First-principles data

We ran GW (G0W0 from r²SCAN) on ZrTi₂Ni₃Si₃ (P3m1) ((0001) plane strained biaxially by -1.5%) and found that its computed lowest direct band-gap energy E_dir is 1.568 eV.
We ran LDA on Sr₂ScAgO₄ (P4/mmm) and found that its computed lowest direct band-gap energy E_dir is 2.092 eV.
When In2GaAlAs3P (Cm) (-2% biaxial strain in the (001) plane) is calculated with HSE, the computed lowest direct band-gap energy E_dir is 1.318 eV, the strain-induced change in total energy is 7.844 meV/atom and the average in-plane stress (σxx + σyy)/2 (tensile > 0) is -2.579 GPa.
We ran r²SCAN-L on CdZnIn₄O₈ (R3m) ((0001) plane strained biaxially by -0.8%) and found that its computed lowest direct band-gap energy E_dir is 0.739 eV.
Experimentally, BAs (F-43m) has a smallest direct gap of 4.12 eV (298 K, ellipsometry). When c-boron arsenide is calculated with M05-2X, the computed lowest direct band-gap energy E_dir is 6.284 eV.
We ran HSE on HfSi₃O₈ (C2/m) and found that its computed lowest direct band-gap energy E_dir is 5.277 eV.
We ran TASK on rubidium hexabromotitanate(IV) (I4/m) (cell parameters taken from Rb₂ZrBr₆) and found that its computed lowest direct band-gap energy E_dir is 2.138 eV.
When K₂CaCl₄ (C2/m) ((010) plane strained biaxially by +2%) is calculated with GGA-PBEsol, the computed lowest direct band-gap energy E_dir is 5.026 eV.
When ZnSiN2 (R-3m) (+1.6% uniaxial strain along [0001]) is calculated with HSE06@PBE, the computed lowest direct band-gap energy E_dir is 4.244 eV.
We ran MS2 on MgInGaO₄ (R3m) and found that its computed lowest direct band-gap energy E_dir is 2.486 eV.
In experiments on Mg0.5Zn0.5O (alloy, P63mc), the band gap is 4.5 eV (film). When ordered Mg₀.₅Zn₀.₅O (Pmmn) (pressurized to 12 GPa) is calculated with GGA-PBEsol, the computed lowest direct band-gap energy E_dir is 3.268 eV.
When InGa3Te2S2 (P3m1) is calculated with r²SCAN+D3(BJ), the computed lowest direct band-gap energy E_dir is 0.308 eV.
We ran DD-PBE0 on CsRbH2Se2 (Pm) and found that its computed lowest direct band-gap energy E_dir is 5.025 eV.
As measured, SrCl2 (Fm-3m) has a band gap of 7.5 eV. When SrCl2 (P-3m1) is calculated with LDA, the computed lowest direct band-gap energy E_dir is 4.839 eV.
We ran rMGGAC on HfAuAl (F4̄3m) and found that its computed lowest direct band-gap energy E_dir is 0.952 eV.
We ran LDA on SrClBr (R3̄m) and found that its computed lowest direct band-gap energy E_dir is 4.571 eV.